DFT-r2SCAN run on hexagonal close-packed lithium finished: phonon contribution to the basal-plane electrical resistivity at 300 K = 9.261 micro-ohm cm, phonon-limited electrical resistivity ρ_c at 300 K = 8.793 micro-ohm cm, λ = 0.363, mean free path of electrons at 300 K = 11.68 nm; vs expt.: Li (Im-3m): resistivity 9.28 μΩ cm (polycrystal, 293 K, handbook value), resistivity 8.55 μΩ cm (DC); Li (phase not stated): electron–phonon coupling constant 0.25 (point-contact (transport-like) lambda, free-electron model, point-contact spectroscopy)
DFT-PBEsol run on AgAl4 (I4/mmm) finished: phonon contribution to the basal-plane electrical resistivity at 300 K = 4.552 micro-ohm cm, phonon-limited electrical resistivity ρ_c at 300 K = 8.295 micro-ohm cm, λ = 0.442, mean free path of electrons at 300 K = 14.42 nm